We ran MACE-MPA-0 (machine-learned potential) on AgCo in P-6m2, no. 187 and found that its G_VRH is 47.20 GPa, its aggregate Young's modulus Y (VRH) is 126.8 GPa, its second-order elastic constant C11 is 240.3 GPa, its second-order elastic constant C12 is 145.4 GPa, its second-order elastic constant C13 is 67.62 GPa and its second-order elastic constant C33 is 197.4 GPa.

When Cl substituting for O (site 4 of 5) in W3MoO12 in Amm2 (1 in 24) is calculated with DFT-PBEsol (remark: doubtful), the c is 8.400 Å and the change in average atomic volume is 5.344 %.

We ran rVV10 on ordered Al0.5Ga0.5F3 in R-3, no. 148 and found that its volume per atom is 11 Å^3/atom.

Experimentally, bulk HfSe2 (P-3m1) has a band gap of 1.31 eV (20 K, transmittance and thermoreflectance). We ran DFT (LDA) on a sheet of 1T-HfSe2 in P-3m1 (3 layers) and found that its calculated E_g is 0.2 eV.

We ran DFT-PBE on AgNi(11-20) surface in P-6m2, no. 187 (9.6 Å film) and found that its DOS near E_F (about ±0.2 eV) is 1.122 states/eV per atom and its maximum local spin moment is 0.463 Bohr magnetons.

We ran PET-OMat-S (machine-learned potential) on a neutral C vacancy (site 2 of 2) in SnC in P63mc (32-atom cell, C-rich) and found that its formation enthalpy is 0.2 eV.

In experiments on Al0.75Ga0.25N (alloy, wurtzite, P63mc), the band gap is 5.25 eV (film, 300 K, deep-UV photoluminescence). When O substituting for N in GaAl3N4 in P-43m (1 in 16) is calculated with DFT (LDA), the calculated largest gap near E_F is 3.012 eV and the calculated HOMO-LUMO gap is 0.000 eV.

We ran DFT-PBEsol on AlAs3GaIn(010) surface in Cm, no. 8 (4.1 Å film) and found that its mean distance to the closest neighbouring atom is 2.443 Å, its extent of the slab's atomic coordinates along the surface normal is 2.623 Å and its shortest nearest-neighbor distance is 2.408 Å.

We ran PET-OMat-S (machine-learned potential) on Ga2InN3 in Cmc2_1, no. 36 and found that its ΔH_f is -0.3 eV atom⁻¹.

When a 2D form of Se2Ta in P6_3/mmc, no. 194 (4 layers) is calculated with PBE+D3(BJ), the cleavage energy E_cl is 0.6 J/m2.

We ran LDA+SOC on a 2D form of ordered GeSe0.25S0.75 and found that its CBM depth below vacuum is 3.7 eV.

We ran PET-OMat-S (machine-learned potential) on Sr3GaN3 in P63/m and found that its bulk modulus is 60 GPa.

We ran DFT (LDA) on substitutional Fe on the Co site (site 2 of 2) in Co3Ni2Si10 in C2/m, no. 12 (1 in 6) (remark: doubtful: it includes the strain energy of another functional's geometry) and found that its ΔE_sub is 0.5 eV.

We ran DFT-PBEsol on Li6NbO6Ta2 in P-31m, no. 162 and found that its ΔH_f is -1.7 eV atom⁻¹.

We ran SevenNet-0 (machine-learned potential) on the (110) facet of tetrataenite (FeNi) (8.7 Å film) and found that its specific surface energy is 2.1 J/m2.

We ran DFT-HSE06 on Ge6Pb2Si3Sn(10-10) surface in P31m, no. 157 (18.7 Å film) and found that its work function φ is 4.1 eV.